According to r2SCAN+rVV10, cubic perovskite BTO (no spin) has an E_f of -3.48 eV/atom. Experiment gives BaTiO3 (P4mm) a formation enthalpy of -1647 kJ/mol (298 K).
According to r2SCAN+rVV10, Sr3B2N4 in Pm-3m has a crystallographic density D_x of 3.85 g/cm^3, a decomposition energy ΔE_d (compound minus competing phases) of 9 meV/atom and an atomisation energy per atom of 5.50 eV/atom. When Sr3B2N4 (α, cubic, Im-3m) is measured, the density is 3.8 g/cm³ (calculated from X-ray cell).
According to r2SCAN+U, MgNiGa2Cr2O8 in C2 has a B_0 of 207 GPa.
According to r2SCAN+rVV10, Ag8Cd4Ge3IrTe12Se4 in Cm has a net magnetic moment μ of 0.00 μB per atom.
At the r2SCAN+rVV10 level, Ti₂InN MAX phase shows a B_0 of 157 GPa.
According to r2SCAN+rVV10, ZnBeSi₂N₄ in Pc, monoclinic has a volume of 9.2 Å³ per atom.
According to r2SCAN, Hf3Zn4Ga4 in Immm has a volume of 16.3 Å³ per atom.
At the r2SCAN level, the (001) surface of ScSnO in P4/nmm (remark: on the Sc side of (001), next to Sc) shows a dissociation barrier of adsorbed NH₃ (r2SCAN) of 0.76 eV, an adsorption energy ΔE_ads of NH₃ dissociated into neighboring fragments, calculated with r2SCAN of -2.00 eV and a DFT-r2SCAN transition-state energy for bond cleavage in NH₃ of -0.418 eV.
At the RPBE level, the (0001) surface plane of Gd₂Ni₇ in R-3m, rhombohedral shows an energy of oxygen adsorption with the revised Perdew–Burke–Ernzerhof (RPBE) functional of -1.329 eV.
According to the study of adsorption in HSE06 (starting from r2SCAN's structures), the (10-14) surface plane of Hf₂CN in R-3m, rhombohedral has an E_ads(H) from HSE06 of 0.22 eV.
At the r2SCAN+rVV10 level, NiAsSe₃ in C2/m, monoclinic shows a shear modulus G of 20 GPa and a Young modulus of 50 GPa.
According to r2SCAN, a neutral Sr vacancy in Sr3Ga2O6 in I4/mmm has a net moment change per monovacancy (ΔM_vac) of 0.00 Bohr magnetons.
According to r2SCAN, ScAu₄ in I4/m, tetragonal has an E_f of -0.58 eV/atom. In the lab, it shows a formation enthalpy of -286.5 kJ/mol, or -0.5939 eV/atom (high-temperature direct synthesis calorimetry).
At the r2SCAN level, ordered YTe₀.₂Se₀.₈ in C2/m, monoclinic shows a crystallographic density D_x of 5.91 g/cm^3, a decomposition energy ΔE_d (compound minus competing phases) of 34 meV/atom, an atomisation energy per atom of 5.20 eV/atom and a DOS at the Fermi level of 0.49 per eV per atom.
According to vdW-DF-cx, manganese bismuth telluride in R-3m, rhombohedral has a theoretical E_g (direct) of 0.49 eV. When Bi2MnTe4 (R-3m) is measured, the band gap is 0.17 eV (single crystal, 30 K, infrared interband onset).
At the r2SCAN level, the (0001) surface plane of lithium scandate in R-3m, rhombohedral shows an E_surf of 0.87 J/m^2.
At the r2SCAN+rVV10 level, Ca₄Cu₃Zn₂P₅ in P6₃/mmc, hexagonal shows an elongation of the Wulff shape of 1, a flatness of the equilibrium crystal shape of 1.74, a mean specific surface energy of the Wulff polyhedron of 1.116 J/m^2 and an energy of formation for a particle 5 nanometres in size of -0.769 eV/atom.
According to r2SCAN+rVV10, orthorhombic perovskite yttrium cobaltite has a shear modulus G of 109 GPa and a Young modulus of 282 GPa.
According to r2SCAN, Bi₆WO₁₂ in R-3, rhombohedral has a lowest antisite pair formation energy of 1.34 eV.
According to r2SCAN, CdIn2GeN4 in Pmn21 (remark: without LO-TO splitting) has a highest phonon wavenumber at q = 0 (without LO–TO splitting) of 714 1/cm.
According to HSEsol, BaMg₃Cd₁₂Te₁₆ in I-43m, cubic has a volume of 34.9 Å³ per atom.
At the r2SCAN level, Na₁₅Ge₄ in I-43d, cubic shows a volume of 26.2 Å³ per atom.
According to r2SCAN, RbSrBO₃ in P6₃/mmc, hexagonal has an E_f of -2.69 eV/atom.
According to r2SCAN, Sr₂Ca₂N₃ in C2/m, monoclinic has an E_f of -0.68 eV/atom.
At the HSE06 level, AgZnInSe₃ in C222₁, orthorhombic shows a theoretical band gap E_g of 1.21 eV.
At the r2SCAN level, ordered Mg₀.₂Hg₀.₈Te in I-4m2, tetragonal shows a B_0 of 39 GPa.
According to r2SCAN+rVV10, the (10-10) surface plane of KInBr₃ in P-3, trigonal has an E_surf of 0.22 J/m^2.
At the r2SCAN+rVV10 level, SrZnGe2 in Cmcm shows an E_f of -0.47 eV/atom.
According to r2SCAN+rVV10, the (11-20) surface of Cd4TeS3 in R3m has an electron affinity at the semilocal level of 4.78 eV and an ionisation energy I at the semilocal level of 5.02 eV.
According to r2SCAN, the (130) surface of MgPd2In3 in Cmcm has an electron work function of 4.12 eV.
According to r2SCAN, Nb₃VS₆ in P6₃22, hexagonal (remark: the magnetic order is undecided) has a maximum magnetic moment on an individual atom of 1.80 Bohr magnetons, a magnetization of 0.00 T, an absolute DOS spin polarization at E_F of 0.00 % and an energy of the lowest non-ferromagnetic order relative to the ferromagnetic state of -3 meV per magnetic atom.
According to HSE06, on the structure from r2SCAN, of the electrons alone, at long wavelengths, Cu3VO6 in Cmc21 has a birefringence Δn of 0.497 and an index of refraction of 2.192.